Simulation summary

When tetragonal MgZnO$_{2}$ (P4/nmm) (at 8 GPa) is calculated with r2SCAN, the cell length a is 2.957 Å, the c lattice constant is 8.368 Å, the volumetric mass density is 5.522 g/cm3, the average nearest-neighbor distance is 2.071 Å, the d$_{min}$(O–first shell) is 2.063 Å and the maximum first-shell O–neighbour separation r$_{max}$ is 2.123 Å.
When cubic KBaHgSb (F$\bar{4}$3m) is calculated with vdW-DF3-opt2, the hole effective mass (harmonic mean over directions) is 0.427 m_e, the isotropic shear modulus μ (Hill approximation) is 16.28 GPa, the Young's modulus (Voigt–Reuss–Hill average) is 40.47 GPa, the c$_{11}$ is 44.08 GPa and the c$_{12}$ is 17.33 GPa.
When Nb (Im-3m) (-1.5% uniaxial strain along [001]) is calculated with GFN1-xTB (tight binding), the average volume per atom is 19.0 Å^3/atom. In experiments on unstrained Nb (Im-3m), the volume is 17.98 Å³/atom (diffraction).
We ran optB86b-vdW on monoclinic Sn$_{2}$STe$_{3}$ (Cm) (remark: doubtful: it includes the strain energy of another functional's geometry) and found that its formation energy per atom is -0.10 eV/atom.
We ran PBEsol on CrVO4-type InVO$_{4}$ and found that its static dielectric constant ε$_{0}$ is 9.4.
We ran PET-OMAD-S (machine-learned potential) on cubic Zr$_{4}$PN$_{3}$ (Pm$\bar{3}$m) and found that its average volume per atom is 13.5 Å^3/atom.
When trigonal HfTiInN (P$\bar{3}$m1) is calculated with PBEsol, the c$_{33}$ is 269.4 GPa, the c$_{44}$ is 99.81 GPa, the Voigt-Reuss-Hill Poisson ratio ν$_{VRH}$ is 0.233, the longitudinal sound speed in the polycrystalline material is 5.424 km/s, the transverse sound velocity v$_{t}$ of the polycrystalline aggregate is 3.201 km/s and the elastic Debye temperature θ$_{D}$ is 425.6 K.
When rhombohedral CsK$_{2}$BiF$_{6}$ (R3) is calculated with r2SCAN (remark: without LO-TO splitting), the maximum zone-center phonon frequency (no LO-TO splitting) is 423 cm⁻¹.
We ran r2SCAN+D3(BJ) on monoclinic FeTaTe$_{3}$ (P2$_{1}$/m) and found that its mean Te–neighbor distance (3 nearest neighbors) is 2.727 Å.
We ran MACE-MPA-0 (machine-learned potential) on ScSbO4 (Cmmm) (-3% biaxial strain in the (010) plane, other dimensions held) and found that its strain energy E$_{s}$ is 40.26 meV per atom and its mean in-plane normal stress in the tension-positive convention is -19.12 GPa.
We ran r2SCAN on tetragonal Hf$_{8}$Ga$_{2}$SiGe (P422) and found that its near-Fermi-level density of states (DOS, window half-width ≈ 0.4 eV) is 0.698 states/eV per atom, its Γ-point frequency of the computational cell's topmost phonon branch is 316.7 cm⁻¹ and its Hf$_{4}$GaSi–Hf$_{4}$GaGe mixing energy (I422 endmembers as reference) is -1.149 meV per atom.
When trigonal In$_{3}$GaB$_{2}$Sb$_{6}$ (P3m1) is calculated with PBEsol, the formation energy per atom is 0.29 eV/atom.